[DFT (PBE)] K1 O6 Ta1 Ti2 in P4mm, pressurized to 10 GPa (remark: not the ground state): magnetization M = 0.1 μB/atom
[PET-OMAD-S (machine-learned potential)] VPbS2 in P63/mmc: V/N = 19 Å³/atom
[DFT (PBEsol)] MgCd3Te4 in Cm, -1.2% biaxial strain in the (010) plane: first-shell Cd bond distance (max.) = 2.797 Å, strain component in the direction normal to (010) = 1.293 %
[GFN1-xTB (tight binding)] TiO₂(B), (001) biaxial strain, ε = -3%: V/N = 10 Å³/atom [experimental value: unstrained TiO2 (P42/mnm): volume 10.41 Å³/atom (diffraction)]